Simulation summary

At the LDA level, MoS2 (Cm) shows a theoretical VBM–CBM gap of 0.69 eV.

According to HSEsol, AlY$_3$N$_4$ (11-20) (R-3m) (slab thickness = 6.7 Å) has a theoretical VBM–CBM gap of 1.86 eV.

At the HSE06@PBE level, ZnBa$_2$O$_3$ (C2/c) shows a theoretical VBM–CBM gap of 4.67 eV.

According to LDA+U, Cu$_4$OSe (P-43m) has a theoretical VBM–CBM gap of 1.41 eV.

According to HSE06, the (010) surface of GeSi2N4 (P21/m) (5.9 Å film) has a theoretical VBM–CBM gap of 2.94 eV.

At the HSE06@PBE level, the (110) surface of stishovite (SiO2) (P42/mnm) (14.7 Å film) shows a theoretical VBM–CBM gap of 5.93 eV. Measurements on bulk SiO2 (P42/mnm) find an optical gap of 8.75 eV (single crystal, 290 K, optical absorption threshold).

At the HSE06@PBE level, wurtzite CdTe (P63mc) shows a theoretical VBM–CBM gap of 1.50 eV. When CdTe (P63mc) is measured, the band gap is 1.47 eV (film, UV-Vis absorption).

At the LDA level, SnGe$_2$Te$_3$ (Cm) shows a theoretical VBM–CBM gap of 0.47 eV.

According to PBEsol, a thin film exposing the (10-10) face of CdSe (thickness of about 15 Å, with substitution of the outermost Se by Te) has a theoretical VBM–CBM gap of 0.58 eV.

According to PBE0@PBE, SnHfO$_4$ (010) (P2$_1$/m) (slab thickness = 5.2 Å) has a theoretical VBM–CBM gap of 3.87 eV.

According to PBEsol, cubic BP (110) (slab thickness = 20.8 Å) has a theoretical VBM–CBM gap of 0.26 eV. Experimentally, bulk BP (zinc blende, F-43m) has a band gap of 2.0 eV.

At the WC level, WTi (010) (Cmmm) (slab thickness = 6.8 Å) shows a theoretical VBM–CBM gap of 0.00 eV.

At the PBE level, Fe$_2$CaPAs (100) (I4mm) (slab thickness = 5.9 Å) (remark: doubtful) shows a theoretical VBM–CBM gap of 0.00 eV.

According to vdW-DF-cx, Ag$_2$BrCl (P4/mmm) has a theoretical VBM–CBM gap of 0.79 eV.

According to HSE06@PBE, zinc-blende GaAs (110) (F-43m) (slab thickness = 14.2 Å) has a theoretical VBM–CBM gap of 1.31 eV. Experiment gives bulk GaAs (F-43m) a band gap of 1.43 eV (bulk).

At the HSE06 level, Al$_5$PAs$_3$Sb (11-20) (R3m) (slab thickness = 8.1 Å) shows a theoretical VBM–CBM gap of 1.60 eV.

At the PBE0@PBE level, ZnMgO$_2$ (11-20) (R-3m) (slab thickness = 6.0 Å) shows a theoretical VBM–CBM gap of 3.51 eV. Measurements on Mg0.5Zn0.5O (alloy) find a band gap of 4.5 eV (film).

According to HSE06@PBE, BiCdS$_2$Br (010) (C2/m) (slab thickness = 6.0 Å) has a theoretical VBM–CBM gap of 1.90 eV.

At the PBE+D3(BJ) level, LiNa$_2$SbO$_4$ (11-20) (P-6m2) (slab thickness = 5.4 Å) shows a theoretical VBM–CBM gap of 0.00 eV.

According to PBE, the (110) surface of Fe4Co (I4/m) (9.0 Å film) has a theoretical VBM–CBM gap of 0.00 eV.

According to revPBE, CoPtOSe (11-20) (R3m) (slab thickness = 9.4 Å) has a theoretical VBM–CBM gap of 0.00 eV.

According to HSE06@PBE, a 2D sheet of 1T-SnSe$_2$ (layer number N = 1) has a theoretical VBM–CBM gap of 1.38 eV. When bulk SnSe2 (CdI2 type (C6), P-3m1) is measured, the band gap is 1.0 eV (indirect).

At the PBEsol level, WTaGe$_4$ (100) (Cmmm) (slab thickness = 9.4 Å) shows a theoretical VBM–CBM gap of 0.00 eV.

At the GW (G0W0 from PBE) level, rhombohedral Sn$_2$K$_2$O$_3$ shows a theoretical VBM–CBM gap of 2.00 eV.